GGA-PBEsol predicts that orthorhombic Ba1 Er2 Ni1 O5 [Immm, No. 71] has a unit-cell edge length a of 3.699 Å, a length of lattice vector b of 5.690 Å, a lattice parameter c of 11.15 Å, a D_calc of 8.639 g/cm³, a mean nearest-neighbour distance of 2.167 Å and a shortest nearest-neighbor distance of 1.850 Å. Measurements on it find a = 3.747, b = 5.728, c = 11.268 Å (orthorhombic Haldane spin-chain, 30 K, powder XRD Rietveld, on the paper's own axes).
HISS gives the (101) face of tetragonal B2 Co1 Cr2 [P4/mbm, No. 127] (9.1 Å film) (remark: doubtful) a workfunction of 3.9 eV.
DFT-LDA predicts that chlorine substituting for tellurium (Cl_Te) (site 1 of 4) in monoclinic Mo3 Te8 Ti1 [Cm, No. 8] (1 in 16) has a density of states within about 0.4 eV of the Fermi energy of 0.427 states/eV per atom.
PET-OMat-S (machine-learned potential) gives manganese substituting for niobium (Mn_Nb) in hexagonal Al1 Nb2 V3 [P6₃/mmc, No. 194] (1 in 12) a ΔE_sub of 0.9 eV.
PET-OMat-S (machine-learned potential) predicts that a neutral aluminum antisite on the zinc site (Al_Zn) in orthorhombic Al1 Cr1 S4 Zn1 [Imma, No. 74] (28-atom cell, from the pure elements) has a defect formation energy of -0.3 eV.
GGA-PBEsol gives a neutral aluminum antisite on the lanthanum site (Al_La) (next to 2 Al, 6 Ga and 4 La) in triclinic Al1 Ga3 La3 [P-1, No. 2] (28-atom cell) a density of states within about 0.4 eV of the Fermi energy of 0.592 states/eV per atom.
LAK predicts that the neutral magnesium self-interstitial (Mgᵢ) in orthorhombic Mg2 O1 S1 [Pmmn, No. 59] (32-atom cell) (remark: doubtful: the moment doesn't fit the electron count, so bands are partly filled on this k-mesh) has a calculated width of the largest electronic gap close to EF of 2.993 eV and a calculated occupied-unoccupied gap of 0.000 eV.
HSEsol predicts that the neutral tantalum vacancy (V_Ta) (next to 2 Mo and 6 W) in orthorhombic Mo1 Ta6 W5 [Immm, No. 71] (24-atom cell) has a density of states within about 0.4 eV of the Fermi energy of 0.694 states/eV per atom.